DFT results

## La$_2$Pt$_2$In (P4/mbm)
DFT-PBE results
volume: 25.1 Å³ per atom

## Sr$_2$Ge$_3$O$_8$ (P-1)
DFT-HSE06 results
volume: 13.0 Å³ per atom

## PdI3Cl (Cc)
r2SCAN+rVV10 results
volume: 31.2 Å³ per atom

## MgGa$_3$ (Pm-3m)
DFT-PBE results
volume: 18.8 Å³ per atom

## hexagonal CsAlF$_4$
DFT-HSE06 results
volume: 16.5 Å³ per atom
expt.: volume = 16.12 Å³/atom (diffraction)

## Cs2SnI3Br3 (Pmn21)
r2SCAN+rVV10 results
volume: 39.4 Å³ per atom

## La$_4$Zn$_2$Sb$_5$As$_3$ (Pmm2)
r2SCAN+rVV10 results
volume: 26.5 Å³ per atom

## Ag$_2$BaTe$_2$ (Pnma)
DFT-r2SCAN results
volume: 30.4 Å³ per atom

## SrCdSiS$_4$ (I-4)
r2SCAN+rVV10 results
volume: 23.4 Å³ per atom

## Zr$_5$Sn$_3$O (P6$_3$/mcm)
DFT-r2SCAN results
volume: 19.8 Å³ per atom

## SmLuO$_3$ (P2$_1$/m)
DFT-PBE results
volume: 14.0 Å³ per atom

## U4O9 (Pm-3m)
r2SCAN+U results
volume: 12.3 Å³ per atom